formula & symmetry & case & theory & remark & result & experiment \\
\hline
tetragonal CaCu$_2$GeSe$_4$ & I-4, #82 & - & optB88-vdW & doubtful & m$_h$* (harmonic average over directions) 0.407 m₀ & - \\
TlIBr6 & R-3m & - & r2SCAN & - & ΔE$_f$ -0.3 eV atom⁻¹ & - \\
hexagonal WTiCrC$_3$ & P-6m2, #187 & ordered P-6m2 structure with 14% unlike-atom pairs & PET-OMat-S (machine-learned potential) & - & polycrystalline transverse sound velocity 4.580 km s⁻¹; θ$_D$ from the mean sound velocity 706.3 K & - \\
hexagonal Sc$_4$GaC$_2$Pb & P-6m2, #187 & - & PBEsol & - & wavenumber of the lowest-lying optical phonon at the Brillouin zone centre (negative if imaginary) 52.32 cm-1 & - \\
cubic Rb$_2$MnCl$_6$ & Fm-3m, #225 & collinear uudd ordering & PBEsol+U & - & largest local magnetic moment (spin contribution) 3.529 μ_B; energy relative to the solution from a ferromagnetic initial guess -4.628 meV per Mn atom & - \\
triclinic C$_6$H$_8$N$_3$S$_5$Re & P-1, #2 & - & HSE06+D3(BJ) & - & ΔE$_f$ -0.1 eV atom⁻¹ & - \\
orthorhombic VSi$_2$C$_3$ & Cmc2$_1$, #36 & ordered Cmc21 structure with 33% unlike-atom pairs & r2SCAN & - & computed bandgap 0.0 eV & - \\
tetragonal Sn$_2$TiO$_4$ & P4$_2$/mbc, #135 & +4.5% isotropic strain within the (001) plane & HSE06 & - & computed bandgap 2.2 eV & unstrained Sn2TiO4 (P42/mbc): band gap = 1.5 eV (powder, surface photovoltage spectroscopy) \\
tetragonal Pb$_2$NbO$_4$ & I4/mmm, #139 & - & r2SCAN & - & mass density 8.968 g/cc; mean nearest-neighbour (NN) spacing 2.142 Å; lattice parameter along the a axis 4.007 Å; unit-cell parameter c 13.17 Å; mean Pb-site bond distance (CN = 9) 2.823 Å & - \\
triclinic MgCdHg$_2$Se$_4$ & P-1, #2 & +2.4% isotropic strain within the (010) plane & LC-ωPBE & - & computed bandgap 6.6 eV & - \\
tetragonal SrMgPd$_2$Zn & I-4m2, #119 & - & HSE06 & - & incompressibility 62 GPa & - \\
orthorhombic PbGe$_2$Si$_5$ & Pmm2, #25 & at a pressure of 8 GPa & r2SCAN & - & atomic volume 21 A^3/atom & - \\
tetragonal Mn$_4$Pt$_5$ & I4/mmm, #139 & - & PBEsol+DMFT & not the ground state & largest screened d-shell local moment in the paramagnetic phase 3.809 μ_B; largest equal-time local magnetic moment of any d shell 3.932 μ_B & - \\
tetragonal Mn$_2$CoPd & P4/mmm, #123 & - & PBEsol & doubtful & ⟨v$_F$⟩ 3.318 10⁵ m/s & - \\
tetragonal PbGeAs$_2$ & I-42d, #122 & - & PBEsol & - & atomic volume 25 A^3/atom & - \\
chalcopyrite MgGeAs$_2$ & - & +2.4% biaxial (100) strain at constant perpendicular cell length & HSE06 & - & computed smallest valence-to-conduction band gap at the same k-point 1.247 eV; m$_h$* (harmonic average over directions) 0.189 m₀; strain energy per atom 10.95 meV atom⁻¹; average in-plane normal stress (+ tensile, − compressive) 2.901 GPa & - \\
cubic NpAl$_3$ & Pm-3m, #221 & - & LDA & not the ground state; without LO-TO splitting & maximum zone-center phonon frequency (no LO-TO splitting) 287 cm-1 & - \\
Co8P8Te5Se3 & P1 & -2% biaxial strain in the (001) plane & HSE06 & - & m$_e$* 1.08 m₀ & - \\
Mn2PdNiSb2 & R3m & +2% biaxial strain in the (0001) plane & MACE-MPA-0 (machine-learned potential) & - & atomic volume 19 A^3/atom & - \\
tetragonal Zr$_2$Ta$_3$NbN$_2$ & P4mm, #99 & +0.8% isotropic strain within the (001) plane & r2SCAN & - & N(E) within ~0.2 eV of E$_F$ 0.610 states/eV per atom; strain energy per atom 1.732 meV atom⁻¹; average in-plane normal stress (+ tensile, − compressive) 2.323 GPa & - \\
orthorhombic F & Cmce, #64 & at a pressure of 6 GPa & HSE06+D3 & - & lattice parameter along the a axis 4.573 Å; b lattice parameter 3.096 Å; unit-cell parameter c 6.276 Å; mass density 2.840 g/cc; mean nearest-neighbour (NN) spacing 1.386 Å; distance from fluorine to the closest atom in its first coordination shell 1.386 Å & F2 (solid) at ambient pressure: density = 1.9 g/cm³ \\
Y2Sb & P4/nmm & - & rMS-RPBEl & - & atomic volume 29 A^3/atom & - \\
Ca6Cd2N & Fm-3m & - & BEEF-vdW & doubtful & N(E) within ~0.2 eV of E$_F$ 0.812 states/eV per atom & - \\
trigonal AgAuNiIn & P3m1, #156 & - & r2SCAN & without LO-TO splitting & maximum zone-center phonon frequency (no LO-TO splitting) 234 cm-1 & - \\